Simulation summary

DFT-HSE06 gives Rh a V/N of 13.5 Å^3/atom. In the lab, it shows a volume of 13.75 Å³/atom (diffraction). DFT-PBEsol gives tetragonal Ba3Tb2O5Cl2 (#139) (+2.4% biaxial strain parallel to (110)) a V/N of 20.6 Å^3/atom. DFT-PBEsol gives monoclinic Ga2Si2O7 (#12) a V/N of 10.4 Å^3/atom. HISS gives orthorhombic YSn3 (#63) (external pressure of 2 GPa) a V/N of 25.6 Å^3/atom. DFT-PBEsol gives orthorhombic RbAsS3 (#71) a V/N of 28.0 Å^3/atom. DFT-r2SCAN predicts that tetragonal La4Ni6Au2SiGe7 (#121) (-1% biaxial strain parallel to (001)) has a V/N of 17.6 Å^3/atom. DFT-PBEsol predicts that trigonal In3AlNAs3 (#156) (+2.4% biaxial strain parallel to (0001)) has a V/N of 24.1 Å^3/atom. DFT-PBEsol predicts that orthorhombic HfAlGe (#63) (-1.5% biaxial strain parallel to (001)) has a V/N of 17.2 Å^3/atom.